DFT results

Calculations on MgAsN in Pnma, no. 62 with DFT-HSE06 yield a computed min. direct gap of 1.68 eV. With an optimally tuned hybrid, we obtain for Na4VO4F in P21, no. 4 a computed band gap of 7.50 eV. Calculations on Rb2LiAlF6 in P4/mmm, no. 123 with r2SCAN0 yield a computed band gap of 10.59 eV. With DFT-r2SCAN, we obtain for Mn2FeAs in Cmcm, no. 63 a volume of 14.2 Å³/atom. Calculations on Rb3YF6 in Fm-3m, no. 225 with DFT-PBE yield a calculated density of 3.33 g/cc, a decomposition energy (negative if stable) of 49 meV per atom and an E_coh per atom of 4.62 eV/atom. With DFT-r2SCAN, we obtain for Li6BN2H3 in I4/mmm, no. 139 a magnetic moment per atom of 0.00 Bohr magnetons per atom. Calculations on LuZrTaO6 in Pmn21, no. 31 with DFT-r2SCAN yield a ΔE_f of -3.51 eV/atom. Calculations on Ruddlesden–Popper Sr4Ti3O10 with DFT-PBE yield a ΔE_f of -3.10 eV/atom. Calculations on Li7In3O8 in P-3m1, no. 164 with DFT-HSE06 yield a computed min. direct gap of 4.13 eV. In the lab, RhSb (Pnma) shows a volume of 18.23 Å³/atom (diffraction). With DFT-r2SCAN, we obtain for MnP-type RhSb (no spin) a volume of 18.6 Å³/atom. Calculations on calcium hafnate (CaHfO3) in R32, no. 155 with DFT-r2SCAN yield a computed min. direct gap of 5.13 eV. Calculations on K3NdIr2O9 in P-3m1, no. 164 with DFT-r2SCAN (remark: 4f moments left out) yield a maximum atomic magnetic moment μ_max of 0.88 μ_B, a magnetisation μ_0M of 0.00 T and an energy change from FM to the most stable non-FM ordering of -208 meV per magnetic atom.